First-principles data

At the r²SCAN+U level, F₆MnTc (#148) shows a highest magnetic moment on any atom of 4.25 Bohr magnetons, a magnetization of 0.21 T and an energy change from FM to the most stable non-FM ordering of -34.1 meV per magnetic atom. At the r2SCAN meta-GGA level, Fe₈Ni₄Y (#139) shows a highest magnetic moment on any atom of 2.91 Bohr magnetons, a magnetization of 1.74 T, an absolute spin polarisation at the Fermi level of 48 % and an energy change from FM to the most stable non-FM ordering of 76 meV per magnetic atom. When AgF2 (Pbca) is measured, the ordered moment is 0.7 μB (powder, for Ag, neutron diffraction). At the r2SCAN meta-GGA level, alpha-argentic fluoride (#61) shows a highest magnetic moment on any atom of 0.48 Bohr magnetons, a magnetization of 0.00 T and an energy change from FM to the most stable non-FM ordering of -53 meV per magnetic atom. According to DFT (PBEsol), CoH₃Ti (#63) (remark: the magnetic order is undecided) has a highest magnetic moment on any atom of 0.23 Bohr magnetons, a magnetization of 0.13 T, an absolute spin polarisation at the Fermi level of 14 % and an energy change from FM to the most stable non-FM ordering of 1 meV per magnetic atom. In the lab, SbSeU (P4/nmm) shows an ordered moment of 1.5 μB (ZrSiS type, for U) and a saturation moment per atom of 0.56 μB (5 K, spontaneous moment from easy-axis magnetisation). At the DFT (PBE) level, SbSeU (#129) shows a highest magnetic moment on any atom of 2.41 Bohr magnetons, a magnetization of 0.42 T, an absolute spin polarisation at the Fermi level of 85 % and an energy change from FM to the most stable non-FM ordering of 27 meV per magnetic atom. At the r²SCAN+rVV10 level, MnNbO₆Pb₂ (#1) shows a highest magnetic moment on any atom of 3.19 Bohr magnetons, a magnetization of 0.00 T and an energy change from FM to the most stable non-FM ordering of -11.6 meV per magnetic atom. At the HSE06 hybrid DFT level, Cr₃O₈ (#2) shows a highest magnetic moment on any atom of 1.62 Bohr magnetons and a magnetization of 0.00 T. Experiment gives MnRhP (P-62m) a saturation moment per atom of 1.067 μB (single crystal, 2 K, SQUID magnetometry). At the r²SCAN+rVV10 level, MnRhP (P4/nmm) shows a highest magnetic moment on any atom of 3.51 Bohr magnetons, a magnetization of 0.93 T, an absolute spin polarisation at the Fermi level of 24 % and an energy change from FM to the most stable non-FM ordering of 20 meV per magnetic atom. According to r2SCAN meta-GGA, B₄UV (#55) (remark: the magnetic order is undecided) has a highest magnetic moment on any atom of 1.43 Bohr magnetons, a magnetization of 0.38 T and an absolute spin polarisation at the Fermi level of 49 %. At the r²SCAN+U level, Cd₃Cr₂O₆ (#12) shows a highest magnetic moment on any atom of 2.47 Bohr magnetons, a magnetization of 0.00 T and an energy change from FM to the most stable non-FM ordering of -1 meV per magnetic atom. According to r²SCAN+rVV10, Tl2PdRuCl6 (Fm-3m) (remark: the magnetic order is undecided) has a highest magnetic moment on any atom of 1.04 Bohr magnetons, a magnetization of 0.03 T and an absolute spin polarisation at the Fermi level of 56 %. At the r2SCAN meta-GGA level, B₂Fe₂V (#51) (remark: the magnetic order is undecided) shows a highest magnetic moment on any atom of 2.83 Bohr magnetons, a magnetization of 1.25 T, an absolute spin polarisation at the Fermi level of 4 % and an energy change from FM to the most stable non-FM ordering of 1 meV per magnetic atom. According to r2SCAN meta-GGA, O₆RuSr₂Ti (#127) (remark: the magnetic order is undecided) has a highest magnetic moment on any atom of 1.13 Bohr magnetons, a magnetization of 0.19 T, an absolute spin polarisation at the Fermi level of 100 % and an energy change from FM to the most stable non-FM ordering of 0.0 meV per magnetic atom. According to r2SCAN meta-GGA, Cu₂O₆TcZn (#2) has a highest magnetic moment on any atom of 0.59 Bohr magnetons and an energy change from FM to the most stable non-FM ordering of -1 meV per magnetic atom. In the lab, MnAs (NiAs type, P63/mmc) shows an ordered moment of 2.7 μB (powder, for Mn, 293 K, magnetic form factor extrapolated to zero scattering vector, neutron diffraction). In the lab, MnAs (P63/mmc) shows a saturation magnetisation of 0.842 T (298 K). At the r2SCAN meta-GGA level, MnAs (I4/mmm) shows a highest magnetic moment on any atom of 3.89 Bohr magnetons, a magnetization of 0.00 T and an energy change from FM to the most stable non-FM ordering of -307.9 meV per magnetic atom. At the r2SCAN meta-GGA level, AgCo₂CrS₄ (#12) shows a highest magnetic moment on any atom of 2.73 Bohr magnetons, a magnetization of 0.00 T and an energy change from FM to the most stable non-FM ordering of -97 meV per magnetic atom.